| crystal | space group | system | functional | result | experimental value |
|---|---|---|---|---|---|
| KTO (KTaO3) | Pm-3m | +2.4% shear strain between [110] and [001] | TASK | computed energy band gap 3.14 eV | unstrained KTaO3 (perovskite, Pm-3m): band gap 3.5 eV |
| ZnSn3O4 (zinc tin oxide) | Pmm2 | - | rVV10 | computed energy band gap 0.71 eV | - |
| Cu2ZnGeSe4 | I-4 | - | r²SCAN | frequency of the lowest Γ-point optical mode (negative values denote imaginary frequencies) 62.39 cm^-1; average κL at 300 K 6.271 W/(m·K); basal-plane (⊥ c) lattice thermal conductivity at T = 300 K 6.150 W/(m·K); c-axis component of the lattice thermal conductivity tensor at 300 K 6.514 W/(m·K); average κL at 300 K (isotopically pure) 6.340 W/(m·K) | Cu2ZnGeSe4 (phase not stated): thermal conductivity 3.21 W/(m K) (300 K) |
| aluminum nitride (AlN) | R3m | at 2.5 GPa | MEAM (force field) | average volume per atom 10.3 Å^3/atom | AlN (P63mc) at ambient pressure: volume 10.43 Å³/atom (diffraction) |